{"compound": "HgCd5Br12", "space_group": "#12", "method": "r²SCAN+rVV10", "EFG V_zz (Hg) [×10²¹ V/m²]": 1.82, "Hg quadrupolar asymmetry parameter η_Q": 0.06, "Hg quadrupolar coupling magnitude [MHz]": 17.0, "highest nuclear quadrupole resonance frequency of mercury [MHz]": 8.51}
{"compound": "AgHgI3", "space_group": "#12", "method": "r²SCAN+rVV10", "EFG V_zz (Hg) [×10²¹ V/m²]": -4.11, "Hg quadrupolar asymmetry parameter η_Q": 0.26, "Hg quadrupolar coupling magnitude [MHz]": 38.4, "highest nuclear quadrupole resonance frequency of mercury [MHz]": 19.4}
{"compound": "2H-AgCoO2", "space_group": "#194", "method": "GW (G₀W₀@r²SCAN)", "computed E_g (direct) [eV]": 1.84, "computed band gap including spin-orbit coupling [eV]": 1.68, "computed direct band gap with SOC [eV]": 1.83}
{"compound": "BiAuF8", "space_group": "#11", "method": "r²SCAN+rVV10", "Au quadrupolar coupling magnitude [MHz]": 55.4, "highest nuclear quadrupole resonance frequency of gold [MHz]": 29.6}
{"compound": "Ag4AuTe5", "space_group": "#87", "system": "Au-197 Mossbauer data", "method": "r²SCAN+rVV10", "quadrupole splitting (QS) at the Au site [mm/s]": 0.63, "EFG V_zz (Au) [×10²¹ V/m²]": 5.97, "Au quadrupolar asymmetry parameter η_Q": 0.00}
{"compound": "Er(OH)2Cl", "space_group": "#11", "system": "calculated at 300 K", "method": "r²SCAN+rVV10", "phonon thermal conductivity in the c direction inside one 100 nm grain [W/(m K)]": 1.8}
{"compound": "HfTiO4", "space_group": "P1", "system": "neutral Hf vacancy, site 1a at 0 0 0, Hf-rich", "method": "r2SCAN", "defect formation energy [eV]": 14.74}
{"compound": "Hf2TiAu", "space_group": "#123", "method": "r2SCAN", "EFG V_zz (Hf) [×10²¹ V/m²]": 2.58, "Hf quadrupolar coupling magnitude [MHz]": 210, "highest nuclear quadrupole resonance frequency of hafnium [MHz]": 45.0}
{"compound": "Bi2WO6", "space_group": "Pca21", "system": "Sn on Bi's site, site 4a at 0.02 0.08 0, in the growth that favours it most", "method": "r²SCAN with HSE06 band edges", "defect formation energy with E_F halfway between the VBM and CBM [eV]": 0.48}
{"compound": "Sr2MnMoO6", "space_group": "#87", "method": "r²SCAN+U", "u_rms,∥c(Sr, 298 K) [Å]": 0.091, "root-mean-square displacement of strontium perpendicular to the c axis at 298 K [Å]": 0.083, "u_rms,∥c(Mn, 298 K) [Å]": 0.070, "root-mean-square displacement of manganese perpendicular to the c axis at 298 K [Å]": 0.056, "u_rms,∥c(Mo, 298 K) [Å]": 0.057, "root-mean-square displacement of molybdenum perpendicular to the c axis at 298 K [Å]": 0.058}
{"compound": "Co2RhIr", "space_group": "#99", "method": "r2SCAN", "EFG V_zz (Rh) [×10²¹ V/m²]": 0.08, "EFG V_zz (Ir) [×10²¹ V/m²]": 4.58, "Ir quadrupolar asymmetry parameter η_Q": 0.00, "Ir quadrupolar coupling magnitude [MHz]": 90.3, "highest nuclear quadrupole resonance frequency of iridium [MHz]": 45.2}
{"compound": "Pd(SO4)2", "space_group": "#12", "system": "calculated at 600 K", "method": "r²SCAN+rVV10", "percentage of the inverse lifetime of heat-carrying phonons due to four-phonon collisions": 17, "wave-like tunneling share of κ_L in percent": 9}
{"compound": "Pd4Pt2Au", "space_group": "#12", "system": "Au-197 Mossbauer data", "method": "r2SCAN", "quadrupole splitting (QS) at the Au site [mm/s]": -0.13, "EFG V_zz (Au) [×10²¹ V/m²]": -1.10, "Au quadrupolar asymmetry parameter η_Q": 0.88}
{"compound": "Zn4Se3S", "space_group": "#160", "system": "hole-type charge carriers", "method": "HSE06 with spin–orbit coupling", "maximum PF/τ at 300 K with a Seebeck coefficient of at least 100 μV/K in magnitude [×10¹⁰ W/(m K² s)]": 3.7, "maximum PF/τ at 600 K with a Seebeck coefficient of at least 100 μV/K in magnitude [×10¹⁰ W/(m K² s)]": 13}
{"compound": "Ti2O(PO4)2", "space_group": "#2", "system": "vanadium incorporated on the Ti sublattice, most favourable growth environment for this defect, position 2i, (x, y, z) = (0.14, 0.38, 0.31)", "method": "r²SCAN with HSE06 band edges", "formation energy in the 0 charge state with the Fermi level at the valence band maximum [eV]": 0.17}
{"compound": "Sr2CaPdPt6B2", "space_group": "R-3m", "method": "r2SCAN", "EFG V_zz (Pt) [×10²¹ V/m²]": -21.5, "Pt quadrupolar asymmetry parameter η_Q": 0.41, "EFG V_zz (B) [×10²¹ V/m²]": -0.29, "B quadrupolar coupling magnitude [MHz]": 0.285, "highest nuclear quadrupole resonance frequency of boron [MHz]": 0.142}
{"compound": "Ba2LaNbO6", "space_group": "#12", "system": "Mg incorporated on the La sublattice, growth conditions giving the lowest defect formation energy", "method": "r²SCAN with HSE06 band edges", "defect formation energy with E_F halfway between the VBM and CBM [eV]": 0.79}
{"compound": "CaMgSi", "space_group": "#62", "system": "hole-type charge carriers", "method": "HSE06 with spin–orbit coupling", "maximum PF/τ at 900 K with a Seebeck coefficient of at least 100 μV/K in magnitude [×10¹⁰ W/(m K² s)]": 37}
{"compound": "Sc2ZrCo2", "space_group": "#127", "method": "r2SCAN", "Weiss constant θ [K]": 175, "magnon bandwidth [meV]": 403, "max. magnon speed [km/s]": 110}
{"compound": "Sb2S3", "space_group": "#2", "method": "r²SCAN with spin–orbit coupling", "Seebeck coefficient S of the undoped material at 900 K [μV K⁻¹]": -426}
{"compound": "Nb2AuIn", "space_group": "I4/mmm", "system": "197Au Mössbauer spectrum", "method": "r2SCAN", "quadrupole splitting (QS) at the Au site [mm/s]": -2.72, "EFG V_zz (Au) [×10²¹ V/m²]": -25.7, "Au quadrupolar asymmetry parameter η_Q": 0.00}
{"compound": "Ga2Te5", "space_group": "#36", "method": "HSE06", "computed direct band gap with SOC [eV]": 1.15, "experimental value": "Ga2Te5 (I4/m): smallest direct gap = 1.36 eV (film, optical absorption corrected for scattering)"}
{"compound": "BaLaAuSe2S", "space_group": "#63", "method": "HSE06 with spin–orbit coupling", "S (undoped, τ ∝ 1/DOS, 900 K) [μV K⁻¹]": -337}
{"compound": "Ti3NbC4", "space_group": "#65", "method": "r2SCAN", "root mean square displacement (RMSD) of C along the crystallographic a axis at 298 K [Å]": 0.057, "b-axis RMS displacement of C at 298 K [Å]": 0.057, "u_rms,∥c(C, 298 K) [Å]": 0.057}
{"compound": "KIn2WF8", "space_group": "C2/m", "method": "r²SCAN+U shifted to the HSE06 gap", "refractive index n (λ = 589 nm)": 1.17, "E_onset (direct absorption, α = 1/μm) [eV]": 1.09}
{"compound": "CuCrHfS4", "space_group": "#74", "method": "r²SCAN with spin–orbit coupling", "Cr orbital moment for magnetization along the b axis [μ_B]": -0.017, "orbital moment μ_L of Cr for spins parallel to the a axis [μ_B]": -0.018}
{"compound": "6-MnP4", "space_group": "P-1", "system": "electrons", "method": "r²SCAN with spin–orbit coupling", "remark": "The undoped crystal's own electrons and holes change the coefficient by 10 μV/K or more up to 10¹⁸ per cm³ at 600 K and up to 10²⁰ at 900 K, and the second set's often at heavier doping and lower temperature too. Those values, of which some even have their sign reversed, hang on the gap, and on giving electrons and holes the same relaxation time. r2SCAN usually makes a gap too narrow", "peak τ-scaled power factor σS²/τ at 300 K [×10¹⁰ W/(m K² s)]": 9.7, "peak τ-scaled power factor σS²/τ at 600 K [×10¹⁰ W/(m K² s)]": 16}
{"compound": "SrY2S4", "space_group": "#63", "system": "hole-type charge carriers", "method": "HSE06 with spin–orbit coupling", "thermoelectric power at 300 K and a carrier density of 1e+21 cm⁻³ [μV K⁻¹]": 52}
{"compound": "Na4HgBi2", "space_group": "#166", "method": "r²SCAN+rVV10 shifted to the HSE06 gap", "optical absorption coefficient for vertical transitions at a wavelength of 589 nm [per μm]": 24}
{"compound": "LaYNiIr", "space_group": "Amm2", "method": "r2SCAN", "EFG V_zz (Ir) [×10²¹ V/m²]": -14.1, "Ir quadrupolar asymmetry parameter η_Q": 0.82}
{"compound": "Mg2CoPt9", "space_group": "#123", "method": "r2SCAN", "Mg quadrupolar asymmetry parameter η_Q": 0.00, "Mg quadrupolar coupling magnitude [MHz]": 0.200, "highest nuclear quadrupole resonance frequency of magnesium [MHz]": 0.060}
{"compound": "skutterudite CoSb3", "method": "revTPSS", "computed electronic band gap [eV]": 0.36, "experimental value": "band gap = 0.04 eV (from Shubnikov-de Haas data, p-type)"}